First-principles data

Se1 Te1 Tl1 Y1 [R3m] was studied in r2SCAN, where its atomic volume equals 32 Å³/atom.

Within r2SCAN+rVV10, Be2 In1 Li1 Te4 [I-4] is found to have an atomic volume of 27 Å³/atom.

Within r2SCAN, ordered Ga1.125Al0.875O3 [Pm] is found to have an atomic volume of 10 Å³/atom.

When B2 S4 Sr1 (R-3) is measured, the volume is 21.93 Å³/atom (diffraction). B2 S4 Sr1 [Cccm] was studied in r2SCAN, where its atomic volume equals 20 Å³/atom.

Within r2SCAN, Cu6 Eu1 F42 Hf1 Sb6 [R-3] is found to have an atomic volume of 16 Å³/atom.

Within r2SCAN+rVV10, Be1 Ir1 Sr2 [R3m] is found to have an atomic volume of 29 Å³/atom.

When PdZn (P4/mmm) is measured, the volume is 14.06 Å³/atom (diffraction). B2 PdZn was studied in r2SCAN, where its atomic volume equals 14 Å³/atom.

Within r2SCAN+rVV10, Cs1 Pa1 S3 [Pm-3m] is found to have an atomic volume of 29 Å³/atom.

Ce4 Gd1 Rb7 S12 [P2/m] was studied in r2SCANh, where its atomic volume equals 30 Å³/atom.

Er1 Pt1 [P63/mmc] was studied in PBEsol, where its atomic volume equals 22 Å³/atom.

Na2AuTaO4 [C2/c] was studied in HSE06, where its atomic volume equals 13 Å³/atom.

Within r2SCAN+rVV10, Li11 Rb1 S16 Sb3 Ta1 [P21] is found to have an atomic volume of 23 Å³/atom.